DFT results

In the lab, V2O5 (Pmmn) shows a volume of 12.91 Å³/atom (diffraction). rev-vdW-DF2 gives β-V2O5 an average volume per atom of 11.5 Å³ per atom.
DFT (PBEsol) predicts that RbCdCl2Br [P4/mmm, No. 123] (under uniaxial strain of +1% in the [001] direction) has an average volume per atom of 29.3 Å³ per atom.
MACE-MPA-0 (machine-learned potential) predicts that Sc4RhCo2Hg [R-3m, No. 166] ((0001) plane strained biaxially by +1.2%) has an average volume per atom of 17.5 Å³ per atom.
r2SCAN meta-GGA predicts that Ba2IrAu [R3m] (+1.2% biaxial strain in the (0001) plane) has an average volume per atom of 39.5 Å³ per atom.
Experimentally, NiPtF6 (R-3) has a volume of 12.00 Å³/atom (diffraction). PET-OMat-S (machine-learned potential) gives NiPtF6 [P312, No. 149] an average volume per atom of 12.2 Å³ per atom.
r2SCAN meta-GGA predicts that Cr5Si [P-3m1, No. 164] has an average volume per atom of 11.2 Å³ per atom.
SevenNet-0 (machine-learned potential) gives EuLi4P3 [P4/mmm, No. 123] an average volume per atom of 17.4 Å³ per atom.
rev-vdW-DF2 predicts that ZnGa2SiO6 [P-6m2, No. 187] (P = 8 GPa) has an average volume per atom of 10.0 Å³ per atom.
HSE06 hybrid DFT gives ordered ZnSe0.125Te0.875 [Pmm2, No. 25] an average volume per atom of 28.2 Å³ per atom.
r2SCAN meta-GGA predicts that VWMoMn [P4/nmm, No. 129] has an average volume per atom of 13.8 Å³ per atom.
Experimentally, unstrained ScCuO2 (R-3m) has a volume of 12.75 Å³/atom (diffraction). rigid-ion Morse (force field) predicts that delafossite ScCuO2 [R-3m] (+3% biaxial strain in the (11-20) plane) has an average volume per atom of 13.3 Å³ per atom.
HSE06 hybrid DFT gives Ag2Cu7 [Immm, No. 71] an average volume per atom of 13.4 Å³ per atom.